r2SCAN meta-GGA gives fluorite-type CuAl₂ in Fm-3m, No. 225 ((001)-plane biaxial strain: -3%) an atomic volume of 15 Å^3/atom. Measurements on unstrained CuAl2 (I4/mcm) find a volume of 14.96 Å³/atom (diffraction).
DFT (PBEsol) predicts that BiTiLa₂O₆ in P4/mmm, No. 123 has an atomic volume of 15 Å^3/atom.
PET-MAD-S 1.6 (machine-learned potential) gives InGaBi2 in P-4m2 an atomic volume of 35 Å^3/atom.
PET-OMat-S (machine-learned potential) gives AlNdSi in I4₁md, No. 109 ((001)-plane biaxial strain: +1.5%) a strain energy of 4.270 meV per atom and a mean in-plane normal stress in the tension-positive convention of 2.051 GPa.
PET-OMAD-S (machine-learned potential) gives GaIn₂N₃ in P-3m1, No. 164 a softest optical mode frequency at q = 0 (negative if unstable) of 107.6 1/cm.
rev-vdW-DF2 gives GeVCSn in R3m, No. 160 (pressure: 4 GPa) an a-axis length of 3.082 angstrom, a cell length c of 24.68 angstrom, a density ρ of 6.238 g/cc, an average distance from each atom to its closest neighbor of 2.164 angstrom, a d_min(Sn–first shell) of 2.322 angstrom and a maximum first-shell bond length around tin of 2.322 angstrom.
DFT-LDA gives SnTi₂MnO₆ in R3, No. 146 a largest local spin magnetic moment μ_spin of 4.453 μ_B.
DFT-LDA predicts that NbWSSe₃ in P3m1, No. 156 (lattice parameters set to WTiSSe₃ values) has a D(E) averaged from about 0.2 eV below to about 0.2 eV above EF of 0.488 states/eV per atom.
DFT (PBEsol) gives AuMnSb in P4/nmm an atomic volume of 19 Å^3/atom. Experiment gives AuMnSb (F-43m) a volume of 21.58 Å³/atom (diffraction).
GLLB-SC predicts that a freestanding sheet of ordered SnS₀.₇₅Se₀.₂₅ (+2.25% in-plane biaxial strain) has a calculated smallest direct gap of 1.875 eV.
MS2 predicts that VNbN₂ in P-6m2, No. 187 has an enthalpy of formation of -1.2 eV atom⁻¹.
DFT (PBEsol) gives CSi₉ in I-4m2, No. 119 (remark: doubtful) a D(E) averaged from about 0.2 eV below to about 0.2 eV above EF of 0.051 states/eV per atom.
WC predicts that ordered Mg₀.₇₅Zn₀.₂₅O in Pmmm, No. 47 (-3% uniaxial deformation along [100], cell otherwise fixed) has a strain energy of 9.423 meV per atom and a uniaxial stress (tension positive) of -10.87 GPa.
DFT (PBE) predicts that ZnMgSSe in Pmm2, No. 25 ([001] axis strained uniaxially by +1%) has an a-axis length of 4.006 angstrom, a length of lattice vector b of 4.040 angstrom, a cell length c of 5.786 angstrom, a density ρ of 3.559 g/cc, an average distance from each atom to its closest neighbor of 2.437 angstrom and a d_min(Mg–first shell) of 2.469 angstrom.
DFT (PBE) gives Ga₂In₃AsSb₄ in R3m, No. 160 an a-axis length of 4.512 angstrom, a cell length c of 55.33 angstrom, a density ρ of 5.341 g/cc and an average distance from each atom to its closest neighbor of 2.704 angstrom.
DFT (PBE) predicts that bcc elemental iron ((001)-plane biaxial strain: -1.5%) has a D(E) averaged from about 0.2 eV below to about 0.2 eV above EF of 0.966 states/eV per atom, a mean Fermi speed of 4.006 10⁵ m/s, a near-EF spin polarization of 45.71 %, a largest local spin magnetic moment μ_spin of 2.153 μ_B, a strain energy of 5.341 meV per atom and a mean in-plane normal stress in the tension-positive convention of -4.624 GPa. As measured, unstrained Fe (Im-3m) has an ordered moment of 2.2 μB (for Fe, neutron scattering).